Simulation summary

Formula & Space group & Case & Method & Remark & Atomic volume [Å^3/atom] & measured \\
\hline
Ca2ZrTiO6 & P4/mmm & - & DFT-r2SCAN & - & 12.7 & - \\
C15 ZrMo$_2$ & - & -0.8% axial strain in the [110] direction & PET-OMAD-S (machine-learned potential) & - & 17.8 & unstrained ZrMo2 (Fd-3m): volume 18.15 Å³/atom (diffraction) \\
BiFeO3 & R3c & - & DFT-PBEsol & not the ground state & 11.5 & volume 12.36 Å³/atom (296 K, diffraction) \\
Ga2InBAs4 & Pm & - & DFT-r2SCAN & - & 21.7 & - \\
rhombohedral PbSnSeTe & #160 & (0001)-plane biaxial strain: -1.2% & DFT (LDA) & - & 28.4 & - \\
NiFe & Cm & -2% biaxial strain in the (001) plane & PET-OMat-S (machine-learned potential) & - & 11.0 & unstrained NiFe (P4/mmm): volume 11.49 Å³/atom (diffraction) \\
orthorhombic LiC & #71 & (100)-plane biaxial strain: -2.25% & DFT-PBEsol & - & 11.0 & unstrained LiC (Immm): volume 11.99 Å³/atom (diffraction) \\
β-TaRu & - & - & RPBE & - & 16.2 & volume 16.19 Å³/atom (diffraction) \\
tetragonal K$_2$NaMnF$_6$ & #139 & (001)-plane biaxial strain: +2.4% & MACE-MPA-0 (machine-learned potential) & - & 16.0 & - \\
orthorhombic Pb$_4$S$_2$SeTe & #25 & - & rev-vdW-DF2 & - & 28.9 & - \\
wurtzite MgO & P63mc & -1.6% uniaxial strain along [1-100] & MACE-MPA-0+D3(BJ) (machine-learned potential) & - & 11.8 & unstrained MgO (Fm-3m): volume 9.31 Å³/atom (296 K, diffraction) \\
InAl3O6 & R3 & - & DFT-PBE & - & 9.7 & - \\